First-principles data

## Gd(SH)S (P21/c)
r2SCAN+rVV10 results
enthalpy of formation: -1.54 eV atom⁻¹

## Ir3Al2C(110) surface (P4132)
DFT-r2SCAN results
surface formation energy: 1.11 J/m^2

## GaSiO3 (P-31m), temperature: 1500, phases: crystal
DFT-r2SCAN results
mean atomic volume of the crystalline phase from first-principles MD at 1500 K: 11.76 Å3/atom

## C6H4O4N2 (P21/c)
r2SCAN+rVV10 results
enthalpy of formation: -0.10 eV atom⁻¹
lab value: formation enthalpy -38.01 kJ/mol (combustion calorimetry)

## Cd3BeTe4 (I-42m)
HSE06+D3 results
net magnetization: 0.00 Bohr magnetons per atom

## Zr3Ni3C (Fd-3m)
DFT-r2SCAN results
density ρ: 7.54 g/cm^3
E_compound − E_competing phases: 97 meV atom⁻¹
cohesion energy: 6.04 eV atom⁻¹
D(EF): 0.75 per eV per atom

## PbYCuS3 (Pnma)
r2SCAN+rVV10 results
density ρ: 5.90 g/cm^3
E_compound − E_competing phases: -12 meV atom⁻¹
cohesion energy: 4.79 eV atom⁻¹
lab value: PbYCuS3 (orthorhombic): density 5.818 g/cm³ (calculated from lattice parameters, X-ray diffraction)

## Zn32Ta15VO72 (P3)
DFT-r2SCAN results
mean atomic volume: 10.9 Å3/atom